First-principles data

compound, symmetry, system, method, result, lab value
In₁₀GaSn, C2, -, PBE, unit-cell parameter a 11.54 Å; lattice constant b 5.757 Å; lattice parameter c 10.25 Å; theoretical density 6.840 g/cm3; mean nearest-neighbor separation 3.312 Å; conventional unit cell angle β 107.6 deg, -
CdZn₂P₂, P-42m, under 15 GPa pressure, PBEsol, unit-cell parameter a 5.470 Å; lattice parameter c 5.629 Å; theoretical density 6.017 g/cm3; mean nearest-neighbor separation 2.360 Å; shortest center-to-vertex distance in the Cd coordination polyhedron 2.495 Å; first-shell Cd bond distance (max.) 2.814 Å, -
Mn₂Ir₂SnSi, Pmn2₁, +1% (001) biaxial strain, PBE, unit-cell parameter a 4.105 Å; lattice constant b 6.219 Å; lattice parameter c 7.509 Å; theoretical density 11.11 g/cm3; mean nearest-neighbor separation 2.516 Å; shortest center-to-vertex distance in the Sn coordination polyhedron 2.587 Å, -
HfTiO4, R-3m, at 10 GPa, PBEsol, unit-cell parameter a 3.452 Å; lattice parameter c 16.59 Å; theoretical density 8.450 g/cm3; mean nearest-neighbor separation 2.063 Å; shortest center-to-vertex distance in the Hf coordination polyhedron 2.126 Å; first-shell Hf bond distance (max.) 2.145 Å, HfTiO4 (Pbcn) at ambient pressure: density 7.21 g/cm³
CoAgAl2, P4/mmm, at 6 GPa, PBEsol, unit-cell parameter a 2.823 Å; lattice parameter c 6.561 Å; theoretical density 7.010 g/cm3; mean nearest-neighbor separation 2.509 Å; average distance from the Ag site to its 8 nearest neighbors 2.757 Å, -
ZrSiC₂, P6₃mc, +1% (0001) biaxial strain, PBEsol, unit-cell parameter a 3.319 Å; lattice parameter c 11.18 Å; theoretical density 4.466 g/cm3; mean nearest-neighbor separation 1.977 Å; shortest center-to-vertex distance in the Si coordination polyhedron 1.897 Å; first-shell Si bond distance (max.) 1.995 Å, -
TaCl₂I₂, Immm, -, r2SCAN+D3(BJ), unit-cell parameter a 7.510 Å; lattice constant b 8.203 Å; lattice parameter c 9.845 Å; theoretical density 5.538 g/cm3; mean nearest-neighbor separation 2.522 Å; shortest center-to-vertex distance in the I coordination polyhedron 2.753 Å, "a = 7.485 Å (single crystal, 295 K, single-crystal X-ray diffraction, on the paper's own axes)"
Ga₃AlN₂P₂, Cmm2, -, PBEsol, unit-cell parameter a 7.011 Å; lattice constant b 7.041 Å; lattice parameter c 4.934 Å; theoretical density 4.447 g/cm3; mean nearest-neighbor separation 2.070 Å, -
GeSi₇C₇Sn, P3m1, -, PBEsol, unit-cell parameter a 3.184 Å; lattice parameter c 21.77 Å; theoretical density 4.100 g/cm3; mean nearest-neighbor separation 1.928 Å, -
Ga₃Al₂AsSb₄, Cm, -3% (001) biaxial strain, PBEsol, unit-cell parameter a 13.74 Å; lattice constant b 4.155 Å; lattice parameter c 10.51 Å; theoretical density 5.152 g/cm3; mean nearest-neighbor separation 2.543 Å; shortest center-to-vertex distance in the As coordination polyhedron 2.430 Å, -
NaLiNi6Ge4, Immm, -, PBE, unit-cell parameter a 5.140 Å; lattice constant b 7.534 Å; lattice parameter c 8.886 Å, -
Ruddlesden-Popper Sr2HfO4, I4/mmm, -, r2SCAN, unit-cell parameter a 4.078 Å; lattice parameter c 12.76 Å; theoretical density 6.536 g/cm3; mean nearest-neighbor separation 2.160 Å, -